Simulation summary

| Formula | Symmetry | Case | expt. | Theory | Remark | Result |
|---|---|---|---|---|---|---|
| Ce<sub>4</sub>Mn<sub>4</sub>SiGe<sub>3</sub> | I4mm | - | - | r2SCAN | - | lowest Γ-point phonon frequency excluding acoustic modes (imaginary reported as negative) 68.35 cm-1 |
| Ca<sub>2</sub>Au<sub>3</sub>Si | R-3m | - | - | r2SCAN | - | E<sub>form</sub> -0.61 eV per atom |
| MgNi<sub>2</sub>Ga | P4/mmm | - | - | r2SCAN | - | density of electronic states g(E) within roughly 0.2 eV on either side of the Fermi level 0.550 states/eV per atom; average Fermi velocity 4.929 10⁵ m/s; polarization-averaged intraband plasma energy 6.415 eV; ab-plane unscreened plasma frequency 6.543 eV; intraband plasma frequency ω<sub>p</sub> (E ∥ c) 6.152 eV; directionally averaged resistivity–mean free path product 7.685 10⁻¹⁶ Ω m² |
| Sc<sub>4</sub>IrAu | P4/mmm | - | - | PBEsol | - | E<sub>form</sub> -0.56 eV per atom |
| K<sub>2</sub>HfTaO<sub>6</sub> | Fm-3m | - | - | HSE06 | - | theoretical E<sub>g</sub> 0.00 eV |
| Cs<sub>2</sub>AgBiCl<sub>6</sub> double perovskite | Fm-3m | -1.6% biaxial strain in the (001) plane | unstrained Cs2AgBiCl6 (Fm-3m): volume 31.43 Å³/atom (293 K, diffraction) | rev-vdW-DF2 | - | volume 31.2 Å³/atom |
| HfSSe | P-3m1 | - | - | r2SCANh | - | theoretical E<sub>g</sub> 1.53 eV |
| MnPtO3 | R-3 | - | - | mBEEF | - | theoretical E<sub>g</sub> 1.33 eV |
| Al4NP2As | Pmm2 | - | - | PBEsol | - | E<sub>form</sub> -0.56 eV per atom |
| RbPN2 | Fd-3m | - | - | PET-OMat-S (machine-learned potential) | - | lowest Γ-point phonon frequency excluding acoustic modes (imaginary reported as negative) -39.60 cm-1 |
| ScMnNiPt | F-43m | - | - | LDA | - | density of electronic states g(E) within roughly 0.2 eV on either side of the Fermi level 0.749 states/eV per atom; average Fermi velocity 4.002 10⁵ m/s; spin polarisation of the electronic states near the Fermi level -25.17 %; largest local magnetic moment (spin contribution) 3.513 Bohr magnetons |
| Sc2InN3 | P21/m | - | - | WC | doubtful: it includes the strain energy of another functional's geometry | E<sub>form</sub> -1.53 eV per atom |
| VIr<sub>2</sub>Rh | P4/mmm | -2% biaxial strain in the (110) plane | - | r2SCAN | without LO-TO splitting | highest optical phonon frequency at Γ 242 cm-1 |
| CoGe<sub>2</sub> | Fm-3m | - | - | HSE06 | - | E<sub>form</sub> 0.05 eV per atom |
| Ge2STeSe2 | Cm, no. 8 | on the lattice of Si2STeSe2 | - | r2SCAN+rVV10 | - | theoretical lowest direct bandgap 0.870 eV |
| W<sub>5</sub>Al | P4/mmm | - | - | PET-OMat-S (machine-learned potential) | without LO-TO splitting | highest optical phonon frequency at Γ 326 cm-1 |
| Ca<sub>2</sub>Pd<sub>3</sub>Al | R-3m | - | - | MACE-MPA-0 (machine-learned potential) | - | bulk elastic modulus 80 GPa |
| Y<sub>2</sub>PdAuAl<sub>4</sub> | Amm2 | - | - | PET-OMat-S (machine-learned potential) | - | volume 19.3 Å³/atom |
| Ta<sub>3</sub>MoSi<sub>2</sub> | Cmmm | - | - | r2SCAN | - | volume 15.8 Å³/atom |
| Ta<sub>5</sub>Rh | P4/mmm | - | - | BEEF-vdW | - | density of electronic states g(E) within roughly 0.2 eV on either side of the Fermi level 0.838 states/eV per atom |
| InGaAsP | P-4m2 | -1.5% uniaxial strain along [001] | - | LDA | - | theoretical E<sub>g</sub> 0.21 eV |
| wurtzite BeS | - | - | - | r2SCAN | - | lowest Γ-point phonon frequency excluding acoustic modes (imaginary reported as negative) 165.8 cm-1; κ<sub>l</sub>,avg (300 K) 120.8 W m-1 K-1; κ<sub>L</sub> (⊥ c, 300 K) 122.5 W m-1 K-1; lattice thermal conductivity parallel to c (300 K) 117.3 W m-1 K-1; isotropic average of the lattice thermal conductivity tensor at 300 K in the absence of isotopic disorder 129.7 W m-1 K-1 |
| AlB<sub>3</sub>P<sub>2</sub>As<sub>2</sub> | Cmm2 | on the lattice of AlB3P2Sb2 | - | PET-OMat-S (machine-learned potential) | without LO-TO splitting | highest optical phonon frequency at Γ 590 cm-1 |
| Cs<sub>3</sub>Rb<sub>3</sub>H<sub>3</sub>Br<sub>2</sub>Cl | Cm | - | - | PBEsol | - | E<sub>form</sub> -1.04 eV per atom |